Cu2GeSe3 in Cmc21
functional: HSE12
calculated largest spacing between adjacent energy levels near the Fermi level: 1.119 eV
calculated highest occupied to lowest unoccupied eigenvalue gap: 1.119 eV
observed: Cu2GeSe3 (Imm2): band gap 0.78 eV

monoclinic CdGePAs in Cc, No. 9
functional: r2SCAN+D3(BJ)
calculated largest spacing between adjacent energy levels near the Fermi level: 0.750 eV
calculated highest occupied to lowest unoccupied eigenvalue gap: 0.750 eV

Bi2O2Se in I4/mmm, Te substituting for Se, 12.5% Te
functional: hybrid DFT (HSE06)
calculated largest spacing between adjacent energy levels near the Fermi level: 0.872 eV
calculated highest occupied to lowest unoccupied eigenvalue gap: 0.872 eV

AgCrTiS4 in P2/m, Mg substituting for Ag (site 1 of 2), 1 in 4
functional: hybrid DFT (HSE06)
calculated largest spacing between adjacent energy levels near the Fermi level: 0.218 eV
calculated highest occupied to lowest unoccupied eigenvalue gap: 0.000 eV
net spin magnetisation per cell: 13 μB
largest atomic spin magnetic moment: 2.934 μB